HfTiTa2Nb2C6 (P3m1) by PBEsol → volume 11 Å³ per atom
Zn2Ru3Gd5 (I2_13, no. 199) by PBE+U → volume 23 Å³ per atom
Ti2CaBaO6 (P4/mmm, no. 123) by LDA → volume 12 Å³ per atom
HfSSe (P3m1, no. 156), uniaxially strained by -1.5% along [0001] by MACE-MPA-0+D3(BJ) (machine-learned potential) → volume 22 Å³ per atom
GaInPSb (Pmm2, no. 25) by LDA → volume 26 Å³ per atom
Pb3STe2 (I4/mmm, no. 139), I4mm ordered phase by PBEsol → volume 31 Å³ per atom
CdZn4MgO6 (P3m1, no. 156) by PET-OMAD-S+D3(BJ) (machine-learned potential) → volume 12 Å³ per atom
Li2Ca4ZnCd (R-3m), -3% biaxial strain in the (0001) plane by PET-MAD-S 1.6 (machine-learned potential) → volume 26 Å³ per atom
MgO (P4_2/mnm, no. 136) by PBE → volume 13 Å³ per atom; vs lab value: MgO (Fm-3m): volume 9.33 Å³/atom (diffraction)
TiHfN2 (C2, no. 5), -1.2% biaxial strain parallel to (001) by PBEsol → volume 10 Å³ per atom
SnPbBi2O6 (Pmm2, no. 25) by MACE-MPA-0 (machine-learned potential) → volume 18 Å³ per atom
beta-CuSe by PBEsol → volume 19 Å³ per atom; vs lab value: CuSe (P63/mmc): volume 19.31 Å³/atom (diffraction)